DFT results

When LaCl3 (P63/m) is measured, the band gap is 7.0 eV. GW (G₀W₀@PBEsol) gives hexagonal LaCl3 (P63/m) a calculated band gap of 7.12 eV.
PBEsol gives a neutral Ti-on-Hf antisite (site 2 of 2) in Hf2ZrTiSi8 (Pm) (24-atom cell, from the pure elements) (remark: doubtful: it includes the strain energy of another functional's geometry) a formation energy of 0.16 eV.
LDA predicts that the (100) tetragonal Sc2S2Se surface (I-4m2, #119) (d_slab = 5.7 Å) has a surface energy of 0.65 J/m².
As measured, InAs (wurtzite, P63mc) has a band gap of 0.44 eV (nanostructure, 300 K, polarized photocurrent spectroscopy). PBE gives the (10-10) surface of wurtzite InAs (P63mc) (14.9 Å film) a calculated band gap of 0.41 eV.
r2SCAN+D3(BJ) predicts that a two-dimensional structure of monoclinic HfSSe (C2/m, #12) (1 ML) has a mean distance to the nearest neighbour of 2.574 Å, a height between the outermost atoms of 3.171 Å, a lattice constant a of 3.691 Å and a lattice constant b of 6.380 Å.
LDA predicts that the (11-20) rhombohedral InAlPAs surface (R3m, #160) (d_slab = 10.2 Å) has an electron affinity of 4.48 eV.
r2SCAN gives the (010) orthorhombic ordered Ta0.5Nb0.5P surface (Pmm2, #25) (d_slab = 14.9 Å) a density of states within about 0.2 eV of the Fermi level of 0.347 states/eV per atom.
r2SCAN gives Na substituting for Li in wurtzite LiBr (P63mc) (1 in 18) a lattice constant a of 4.179 Å, a lattice constant c of 6.694 Å, a mean distance from the doped site to its 4 nearest neighbours of 2.765 Å and a change in volume per atom of 1.981 %.
PET-OMat-S (machine-learned potential) gives orthorhombic TiPdSi2 (Pmc21, #26) a volume of 15.0 Å³ per atom.
PBE predicts that the (110) cubic lithium sulfide surface (d_slab = 4.0 Å) has an ionization potential of 5.24 eV.
PBEsol gives a B_C center in orthorhombic Hf2CSi (Imm2, #44) (1 in every 8 substituted) a density of states within about 0.4 eV of the Fermi level of 0.654 states/eV per atom.
PBE gives a H_i^{0} center in 4H-germanium (72-atom cell, μi = μi(pure element)) (remark: doubtful: it includes the strain energy of another functional's geometry) a formation energy of 1.44 eV.